Calculated properties

Within PBE+D3(BJ), NbSnSe4 [P-3m1] is found to have a volume of 23 Å³/atom. Within DFT-PBE, TaSn [P-6m2] is found to have a calculated E$_g$ of 0.0 eV. Within PET-OMat-S (machine-learned potential), the Ru-Co-Ni compound Ru$_3$Co$_2$Ni [Cmmm] (remark: without LO-TO splitting) is found to have a highest-frequency Γ mode without LO–TO splitting of 240 cm⁻¹. Within GW (G₀W₀@PBEsol), Ga3AlN4 [P3m1] is found to have a calculated E$_g$^dir of 3.621 eV. As measured, Ga3AlN4 (alloy, P63mc) has a band gap of 3.95 eV (film, 106 nm, 300 K, spectroscopic ellipsometry). ScNbO$_4$ (scandium niobate) [P$\bar{4}$m2] was studied in DFT-r2SCAN, where its harmonic average of the effective mass of holes over crystal directions equals 1.299 m0. Within r2SCAN+D3(BJ), Al$_3$PAs$_2$ [P3m1] (at 2 GPa) is found to have a volume of 21 Å³/atom. cubic strontium hafnate (at 3 GPa) was studied in BLYP, where its volume equals 14 Å³/atom. Within DFT-PBE, CdAl$_2$Te$_4$ (cadmium aluminum telluride) [Fd$\bar{3}$m] is found to have a volume of 30 Å³/atom. Within DFT-r2SCAN, MnCoNi6 [P4/mmm] is found to have a total magnetic moment per atom of 1.3 μB per atom. 4H-SiC [P63mc] (+0.75% biaxial strain in the (0001) plane) was studied in DFT (LDA), where its volume equals 10 Å³/atom. As measured, unstrained SiC (R3m) has a volume of 10.36 Å³/atom (diffraction). Within DFT-PBE, ZrSi2O6 [C222] (+1.5% biaxial strain in the (001) plane) is found to have a volume of 18 Å³/atom. Within DFT-PBE, Ruddlesden-Popper barium orthostannate [I4/mmm] ((001) in-plane biaxial strain of -2.4%) is found to have a strain along the (001) plane normal of 1.802 %.